Calculated properties

- Li4Y3ScTe8 (R-3m, No. 166): r2SCAN+rVV10 volume 27.8 Å³/atom
- Na4HoSc3Se8 (R-3m): r2SCAN volume 23.6 Å³/atom
- TiV12Mo6 (P-1, No. 2): r2SCAN volume 14.2 Å³/atom
- CsTiVF6 (Imma, No. 74): r2SCAN+U volume 16.5 Å³/atom
- Ba4PbSbO8 (Cmmm, No. 65): r2SCAN volume 17.5 Å³/atom
- ScFeRh2 (Fm-3m, No. 225): r2SCAN volume 14.8 Å³/atom
- BaCu2MnBr8 (C2/m): r2SCAN+U+rVV10 volume 29.8 Å³/atom
- PbCuTe2O7 (Pbcm, No. 57): r2SCAN+U volume 13.6 Å³/atom; vs experiment: volume = 13.47 Å³/atom (296 K, diffraction)
- Fe7Si4O16 (P21/c, No. 14): r2SCAN+U volume 11.0 Å³/atom
- C12H16N2O5 (P-1, No. 2): r2SCAN+rVV10 volume 8.5 Å³/atom
- CsZnPuCl6 (P312, No. 149): r2SCAN+U volume 34.7 Å³/atom
- Tl2Se3O7 (P-1, No. 2): r2SCAN volume 18.9 Å³/atom
- Mo2(PO4)3 (P1): r2SCAN+U volume 14.0 Å³/atom
- NiMoO(PO4)2 (Pnma, No. 62): r2SCAN+U volume 13.0 Å³/atom
- Ni4InSi (Pmc21): r2SCAN volume 12.2 Å³/atom
- Cs3Ge2S4 (C2/c, No. 15): r2SCAN+rVV10 volume 34.7 Å³/atom
- NaAgBiCl5 (C2/c): r2SCAN+rVV10 volume 27.5 Å³/atom
- Sc2Zn7 (Cmcm, No. 63): r2SCAN volume 15.7 Å³/atom
- bcc elemental rubidium: r2SCAN volume 94.8 Å³/atom; vs experiment: volume = 88.14 Å³/atom (77 K, diffraction)
- Sn3As2Te6 (P-3, No. 147): r2SCAN+rVV10 volume 33.0 Å³/atom
- Mg2Ag3Au3 (Immm, No. 71): r2SCAN volume 17.5 Å³/atom
- Sc3Ag2In4 (C2/m, No. 12): r2SCAN volume 21.4 Å³/atom
- Th2AuSi3 (P-6m2, No. 187): r2SCAN volume 21.3 Å³/atom
- Ti4ZnSi7 (I-4m2): r2SCAN volume 14.3 Å³/atom
- Pd2PtZn3 (P4/mmm, No. 123): r2SCAN volume 14.0 Å³/atom
- MgGaSn4 (P21/c): r2SCAN volume 25.3 Å³/atom
- Sc3Sb2S (P-3m1, No. 164): r2SCAN volume 22.7 Å³/atom
- Na6CdBr6Cl2 (Fm-3m, No. 225): r2SCAN+rVV10 volume 25.8 Å³/atom
- Al2GeO5 (Cmcm, No. 63): r2SCAN volume 9.8 Å³/atom
- Y2ScIrGa3Ge2 (Amm2, No. 38): r2SCAN volume 18.9 Å³/atom
- Li4TcO4 (P-1, No. 2): r2SCAN volume 9.6 Å³/atom
- LiBS2O8 (Pc): r2SCAN volume 12.7 Å³/atom